Simulation summary

At the PET-OMAD-S+D3(BJ) (machine-learned potential) level, AlIn₂N₃ (space group P3̄m1) (+1.5% shear strain between [0001] and [11-20]) shows a mean lattice thermal conductivity at 300 K of 9.430 W/(m K), a lattice thermal conductivity across the c axis at 300 K of 9.528 W/(m K), a lattice thermal conductivity along the c axis at 300 K of 9.233 W/(m K) and a mean lattice thermal conductivity at 300 K with a single isotope of each element of 9.438 W/(m K).

According to GGA-PBEsol, ordered Mg₀.₅Zn₀.₅O (space group R3̄m) (+0.75% biaxial strain in the (11-20) plane) (remark: doubtful) has a mean lattice thermal conductivity at 300 K of 9.559 W/(m K), a lattice thermal conductivity along the c axis at 300 K of 7.946 W/(m K) and a mean lattice thermal conductivity at 300 K with a single isotope of each element of 9.774 W/(m K).

According to PET-OMAD-S (machine-learned potential), chalcopyrite N₂NaP (space group I4̄2d) (+3% biaxial strain in the (001) plane) has a mean lattice thermal conductivity at 300 K of 15.23 W/(m K), a lattice thermal conductivity across the c axis at 300 K of 17.34 W/(m K), a lattice thermal conductivity along the c axis at 300 K of 11.00 W/(m K) and a mean lattice thermal conductivity at 300 K with a single isotope of each element of 15.23 W/(m K).

At the GGA-PBEsol level, Al3GaP4 (space group P-43m) shows a mean lattice thermal conductivity at 300 K of 39.36 W/(m K) and a mean lattice thermal conductivity at 300 K with a single isotope of each element of 40.26 W/(m K).

Experimentally, unstrained NiP4Si3 (I-42m) has a thermal conductivity of 10 W/(m K) (polycrystal, 300 K, PPMS thermal transport option). According to PET-MAD-S 1.6+D3(BJ) (machine-learned potential), NiP₄Si₃ (space group I4̄2m) (-1% biaxial strain in the (001) plane) has a mean lattice thermal conductivity at 300 K of 26.82 W/(m K), a lattice thermal conductivity across the c axis at 300 K of 27.79 W/(m K), a lattice thermal conductivity along the c axis at 300 K of 24.88 W/(m K) and a mean lattice thermal conductivity at 300 K with a single isotope of each element of 27.53 W/(m K).

As measured, OZn (P63mc) at ambient pressure has a thermal conductivity of 60 W/(m K) (ceramic, 298 K, 0.5% porosity). According to PET-MAD-S 1.6+D3(BJ) (machine-learned potential), zincblende OZn (at 4 GPa) has a mean lattice thermal conductivity at 300 K of 61.64 W/(m K) and a mean lattice thermal conductivity at 300 K with a single isotope of each element of 70.94 W/(m K).

According to PET-OMAD-S (machine-learned potential), Ga3AlP4 (space group I-42m) has a mean lattice thermal conductivity at 300 K of 49.59 W/(m K), a lattice thermal conductivity across the c axis at 300 K of 50.77 W/(m K), a lattice thermal conductivity along the c axis at 300 K of 47.26 W/(m K) and a mean lattice thermal conductivity at 300 K with a single isotope of each element of 51.05 W/(m K).

According to GGA-PBEsol, half-Heusler LiMgP (remark: doubtful) has a mean lattice thermal conductivity at 300 K of 11.31 W/(m K) and a mean lattice thermal conductivity at 300 K with a single isotope of each element of 11.70 W/(m K).

In the lab, unstrained InP (zincblende, F-43m) shows a thermal conductivity of 68 W/(m K) (298 K) and a thermal conductivity of 0.7 W/(cm K) (300 K). According to PET-OMat-S+D3(BJ) (machine-learned potential), zincblende InP (space group F4̄3m) (-1.5% biaxial strain in the (001) plane) has a mean lattice thermal conductivity at 300 K of 64.01 W/(m K), a lattice thermal conductivity across the c axis at 300 K of 61.34 W/(m K), a lattice thermal conductivity along the c axis at 300 K of 69.34 W/(m K) and a mean lattice thermal conductivity at 300 K with a single isotope of each element of 64.63 W/(m K).

In experiments on AsGa (F-43m), the thermal conductivity is 0.46 W/(cm K) (high resistivity). At the GGA-PBEsol level, zincblende AsGa shows a mean lattice thermal conductivity at 300 K of 37.72 W/(m K) and a mean lattice thermal conductivity at 300 K with a single isotope of each element of 38.52 W/(m K).

At the PET-MAD-S 1.6 (machine-learned potential) level, MgBe2N2 (space group P-3m1) (at 3 GPa) shows a mean lattice thermal conductivity at 300 K of 41.94 W/(m K), a lattice thermal conductivity across the c axis at 300 K of 48.36 W/(m K), a lattice thermal conductivity along the c axis at 300 K of 29.09 W/(m K) and a mean lattice thermal conductivity at 300 K with a single isotope of each element of 44.23 W/(m K).

At the GGA-PBEsol level, CdInAlO4 (space group R3m) (remark: doubtful) shows a mean lattice thermal conductivity at 300 K of 10.81 W/(m K), a lattice thermal conductivity along the c axis at 300 K of 5.063 W/(m K), a mean lattice thermal conductivity at 300 K with a single isotope of each element of 10.93 W/(m K), a mean electronic relative permittivity of 4.651 and a long-wavelength refractive index (mean over directions) of 2.157.